Simulation summary

With SevenNet-0 (machine-learned potential), we obtain for MoCo<sub>2</sub>Al<sub>3</sub> [P4/mmm] (remark: doubtful: it relaxed to a cell whose proportions differ from the given one's by over 8%) an E<sub>f</sub> of -0.5 eV/atom.
Calculations on Mg2Zn3Te5 [Imm2] with SevenNet-0+D3(BJ) (machine-learned potential) yield an E<sub>f</sub> of -0.6 eV/atom.
Calculations on ordered Mg<sub>0.5</sub>Zn<sub>0.5</sub>NbPt<sub>2</sub> [R-3m] with MS-PBEl (remark: doubtful: it includes the strain energy of another functional's geometry) yield an E<sub>f</sub> of -0.6 eV/atom.
Calculations on RbN3 [R-3m] with rSCAN (remark: doubtful: it includes the strain energy of another functional's geometry) yield an E<sub>f</sub> of -0.1 eV/atom. Experiment gives RbN3 (I4/mcm) a formation enthalpy of -0.009757 eV/atom (298.15 K, National Bureau of Standards evaluation of thermochemical measurements).